{"compound": "cubic Tl2LiGaF6", "space_group": "#225", "method": "PBEsol", "ν_VRH": 0.376}
{"compound": "TiNbCo6", "space_group": "Fm-3m", "method": "PBEsol", "ν_VRH": 0.273, "speed of sound (longitudinal, polycrystalline) [km/s]": 6.866, "S-wave velocity of the polycrystalline material [km/s]": 3.838, "θ_D^el [K]": 568.0}
{"compound": "cubic AuSnSb", "space_group": "#216", "method": "optB88-vdW", "ν_VRH": 0.440, "speed of sound (longitudinal, polycrystalline) [km/s]": 2.876, "S-wave velocity of the polycrystalline material [km/s]": 0.944, "θ_D^el [K]": 105.9}
{"compound": "TiSb", "space_group": "P213", "method": "PBEsol", "ν_VRH": 0.264, "speed of sound (longitudinal, polycrystalline) [km/s]": 5.231, "S-wave velocity of the polycrystalline material [km/s]": 2.962, "θ_D^el [K]": 367.2}
{"compound": "SrB6", "space_group": "Pm-3m", "measured": "Debye temperature = 889 K", "method": "HSE06", "ν_VRH": 0.194, "speed of sound (longitudinal, polycrystalline) [km/s]": 9.494, "S-wave velocity of the polycrystalline material [km/s]": 5.849, "θ_D^el [K]": 878.6}
{"compound": "cubic Cu3Mg", "space_group": "#221", "method": "r²SCAN", "ν_VRH": 0.315, "speed of sound (longitudinal, polycrystalline) [km/s]": 5.037, "S-wave velocity of the polycrystalline material [km/s]": 2.616, "θ_D^el [K]": 371.2}
{"compound": "cubic Cr3Sn", "space_group": "#223", "method": "PBEsol", "ν_VRH": 0.308, "speed of sound (longitudinal, polycrystalline) [km/s]": 6.336, "S-wave velocity of the polycrystalline material [km/s]": 3.336, "θ_D^el [K]": 469.4}
{"compound": "cubic CrHf2Pd", "space_group": "#225", "method": "PBEsol", "ν_VRH": 0.342, "speed of sound (longitudinal, polycrystalline) [km/s]": 4.393, "S-wave velocity of the polycrystalline material [km/s]": 2.151, "θ_D^el [K]": 282.4}
{"compound": "BaSiBr6", "space_group": "Fm-3m", "method": "PBEsol", "ν_VRH": 0.375}
{"compound": "rhombohedral MgSnBr6", "space_group": "#148", "method": "r²SCAN", "remark": "doubtful: two programs disagree under PBEsol", "ν_VRH": 0.234}
{"compound": "Nb6NiPt", "space_group": "Pm-3", "method": "r²SCAN", "ν_VRH": 0.312, "speed of sound (longitudinal, polycrystalline) [km/s]": 5.665, "S-wave velocity of the polycrystalline material [km/s]": 2.963, "θ_D^el [K]": 385.2}
{"compound": "pyrite-type GeO2", "measured": "GeO2 (amorphous): longitudinal speed of sound = 3.61 km/s (290 K); GeO2 (amorphous, vitreous): Poisson's ratio = 0.197 (298 K); GeO2 (rutile, P42/mnm): transverse speed of sound = 4.902 km/s (293 K, Hill average of single-crystal elastic constants, ultrasonic pulse); GeO2 (tetragonal, P42/mnm): Debye temperature = 870 K", "method": "AM05", "ν_VRH": 0.249, "speed of sound (longitudinal, polycrystalline) [km/s]": 8.317, "S-wave velocity of the polycrystalline material [km/s]": 4.808, "θ_D^el [K]": 772.8}
{"compound": "KHgBr3", "space_group": "Pm-3m", "method": "r²SCAN", "ν_VRH": 0.356, "speed of sound (longitudinal, polycrystalline) [km/s]": 2.928, "S-wave velocity of the polycrystalline material [km/s]": 1.383, "θ_D^el [K]": 142.7}
{"compound": "cubic Sr6In2O", "space_group": "#225", "method": "PBEsol", "ν_VRH": 0.341}
{"compound": "orthorhombic MoFeIr2", "space_group": "#47", "system": "fixed CrFeIr2 cell", "method": "r²SCAN", "ν_VRH": 0.288, "speed of sound (longitudinal, polycrystalline) [km/s]": 5.926, "S-wave velocity of the polycrystalline material [km/s]": 3.232, "θ_D^el [K]": 451.3}
{"compound": "cubic KBaAs", "space_group": "#216", "system": "fixed KBaSb cell", "method": "HSE06", "ν_VRH": 0.212, "speed of sound (longitudinal, polycrystalline) [km/s]": 2.725, "S-wave velocity of the polycrystalline material [km/s]": 1.647, "θ_D^el [K]": 150.6}
{"compound": "tetragonal HfZrCoSi2", "space_group": "#119", "method": "PBEsol", "ν_VRH": 0.381, "speed of sound (longitudinal, polycrystalline) [km/s]": 5.034, "S-wave velocity of the polycrystalline material [km/s]": 2.206, "θ_D^el [K]": 293.1}
{"compound": "cubic Cr6AlP", "space_group": "#200", "method": "HSE06", "ν_VRH": 0.252, "speed of sound (longitudinal, polycrystalline) [km/s]": 8.378, "S-wave velocity of the polycrystalline material [km/s]": 4.822, "θ_D^el [K]": 715.3}
{"compound": "orthorhombic PtNi", "space_group": "#59", "method": "PBEsol", "ν_VRH": 0.345, "speed of sound (longitudinal, polycrystalline) [km/s]": 4.744, "S-wave velocity of the polycrystalline material [km/s]": 2.305, "θ_D^el [K]": 328.5}
{"compound": "C15 ScIr2", "space_group": "Fd-3m", "method": "PBEsol+D3(BJ)", "ν_VRH": 0.294, "speed of sound (longitudinal, polycrystalline) [km/s]": 5.295, "S-wave velocity of the polycrystalline material [km/s]": 2.858, "θ_D^el [K]": 377.2}
{"compound": "orthorhombic Mn4Co3Ni", "space_group": "#38", "method": "r²SCAN", "ν_VRH": 0.401, "speed of sound (longitudinal, polycrystalline) [km/s]": 6.414, "S-wave velocity of the polycrystalline material [km/s]": 2.612, "θ_D^el [K]": 405.9}
{"compound": "cubic Y4Ir7Pb6", "space_group": "#229", "system": "fixed Y4Ir7Ge6 cell", "method": "PBEsol", "ν_VRH": 0.318, "speed of sound (longitudinal, polycrystalline) [km/s]": 5.375, "S-wave velocity of the polycrystalline material [km/s]": 2.778, "θ_D^el [K]": 361.2}
{"compound": "antiperovskite Ca3SnO", "space_group": "Pm-3m", "method": "r²SCAN", "ν_VRH": 0.169, "speed of sound (longitudinal, polycrystalline) [km/s]": 5.856, "S-wave velocity of the polycrystalline material [km/s]": 3.697, "θ_D^el [K]": 429.1}
{"compound": "trigonal Mn3Fe2Pd", "space_group": "#156", "system": "fixed Mn3Fe2Ni cell", "method": "r²SCAN", "ν_VRH": 0.333, "speed of sound (longitudinal, polycrystalline) [km/s]": 5.599, "S-wave velocity of the polycrystalline material [km/s]": 2.801, "θ_D^el [K]": 399.3}
{"compound": "pyrochlore Ca2Ta2O7", "method": "r²SCAN", "ν_VRH": 0.232, "speed of sound (longitudinal, polycrystalline) [km/s]": 6.913, "S-wave velocity of the polycrystalline material [km/s]": 4.085, "θ_D^el [K]": 573.4}
{"compound": "cubic ScAgCu4", "space_group": "#216", "method": "r²SCAN", "ν_VRH": 0.342, "speed of sound (longitudinal, polycrystalline) [km/s]": 4.884, "S-wave velocity of the polycrystalline material [km/s]": 2.394, "θ_D^el [K]": 333.2}
{"compound": "V6RhPd", "space_group": "Pm-3", "method": "r²SCAN", "ν_VRH": 0.303, "speed of sound (longitudinal, polycrystalline) [km/s]": 6.718, "S-wave velocity of the polycrystalline material [km/s]": 3.573, "θ_D^el [K]": 499.2}
{"compound": "cubic Mo4NiGaS8", "space_group": "#216", "system": "fixed Cr4NiGaS8 cell", "method": "PBEsol", "ν_VRH": 0.391, "speed of sound (longitudinal, polycrystalline) [km/s]": 6.168, "S-wave velocity of the polycrystalline material [km/s]": 2.608, "θ_D^el [K]": 345.4}
{"compound": "rock-salt BaO", "space_group": "#225", "measured": "Poisson's ratio = 0.297 (isotropic average of measured elastic constants), longitudinal speed of sound = 4.523 km/s (rock salt, 298 K, adiabatic, Hill average of single-crystal constants, ultrasonic pulse), transverse speed of sound = 2.436 km/s (rock salt, single crystal, 298 K, Hill average from single-crystal constants, ultrasonic pulse), Debye temperature = 291 K (NaCl structure, from elastic constants, from measured elastic constants)", "method": "optPBE-vdW", "ν_VRH": 0.280, "speed of sound (longitudinal, polycrystalline) [km/s]": 4.521, "S-wave velocity of the polycrystalline material [km/s]": 2.499, "θ_D^el [K]": 297.4}
{"compound": "Au3Cu", "space_group": "Pm-3m", "method": "PBEsol", "ν_VRH": 0.404, "speed of sound (longitudinal, polycrystalline) [km/s]": 3.575, "S-wave velocity of the polycrystalline material [km/s]": 1.437, "θ_D^el [K]": 193.5}
{"compound": "cubic Hf3NbN", "space_group": "#221", "method": "PBEsol", "ν_VRH": 0.269, "speed of sound (longitudinal, polycrystalline) [km/s]": 4.938, "S-wave velocity of the polycrystalline material [km/s]": 2.775, "θ_D^el [K]": 357.0}
{"compound": "cubic HfFeRhAl", "space_group": "#216", "method": "PBEsol", "ν_VRH": 0.270, "speed of sound (longitudinal, polycrystalline) [km/s]": 5.715, "S-wave velocity of the polycrystalline material [km/s]": 3.206, "θ_D^el [K]": 439.9}